Computed values

## ThRuSi3 in I4mm, no. 107, substitutional germanium on the silicon site (Ge_{Si}) (4-fold site), 1 in 15
r2SCAN results
a-axis length: 4.240 angstrom
cell parameter along the c axis: 9.912 angstrom
mean distance between the dopant and its 4 nearest neighbours: 2.539 angstrom
ΔV/V (per-atom volumes): 0.686 %

## PdGeBi in C2/m, (100) surface, 8.8 Å film
r²SCAN+rVV10 results
workfunction: 4.38 eV

## CaAg2Zn2 in I4/mmm, (100) surface, 6.2 Å film
HSE06 results
remark: doubtful: it includes the strain energy of another functional's geometry
surface energy σ: 0.76 J m-2

## Ti2RuFe2IrGa2 in P-4m2
PBEsol results
volume per atom: 12.9 Å^3/atom

## Sc2Co6B in Fm-3m, no. 225, neutral boron-on-cobalt antisite defect (B_{Co}), 36-atom cell, from the pure elements
r2SCAN results
remark: doubtful
defect formation energy: -2.57 eV

## Ni5AuCu2In4 in P3m1, Ag substituting for Cu (next to 3 Au, 5 In and 6 Ni), 1 in 6
r²SCAN+rVV10 results
electronic density of states near the Fermi level (within about 0.4 eV): 0.490 states/eV per atom

## RbCaVI5Cl in P1, no. 1
PBEsol results
volume per atom: 39.6 Å^3/atom

## copper indium ditelluride in I-42d, no. 122, substitutional lead on the indium site (Pb_{In}), 1 in 8
rMS-RPBEl results
remark: doubtful: it includes the strain energy of another functional's geometry
substitutional energy: 0.71 eV

## CsCaSbCl6 in P312, (11-20) surface, 3.5 Å film
HSE06 results
computed Eg: 3.37 eV

## Ta3TiV2C6 in P3m1, no. 156, neutral titanium-on-tantalum antisite defect (Ti_{Ta}) (site 1 of 3), 48-atom cell
MS0 results
electronic density of states near the Fermi level (within about 0.4 eV): 0.374 states/eV per atom

## ordered MoSe1.75S0.25 in R3m, no. 160, 2D slab, 2 layers
r²SCAN+rVV10 results
remark: doubtful
CBM depth below vacuum: 3.89 eV

## Sc8Si3Te4Se in R-3m, Bi substituting for Sc (next to 3 Si and 3 Te), 1 in 16
PBEsol results
substitutional energy: 2.67 eV

## (110) Ir2Ni5Ga surface in Fmmm, no. 69, 8.3 Å film
r2SCAN results
surface energy σ: 2.02 J m-2

## Si4C3Ge in Pmm2, no. 25, substitutional phosphorus on the carbon site (P_{C}) (site 2 of 2), 1 in 12
r²SCAN+rVV10 results
remark: doubtful: it includes the strain energy of another functional's geometry
substitutional energy: 0.74 eV

## Rb2Cu2TiS4 in P42/mcm, no. 132, substitutional mercury on the copper site (Hg_{Cu}), 1 in 8
SOGGA11 results
computed width of the largest electronic gap close to EF: 1.131 eV
computed energy gap between occupied and unoccupied states: 0.000 eV
observed: undoped Rb2Cu2TiS4 (P42/mcm): band gap = 2.19 eV (optical absorption)

## Ge3C in Imm2, no. 44
BEEF-vdW results
electronic density of states near the Fermi level (within about 0.2 eV): 0.216 states/eV per atom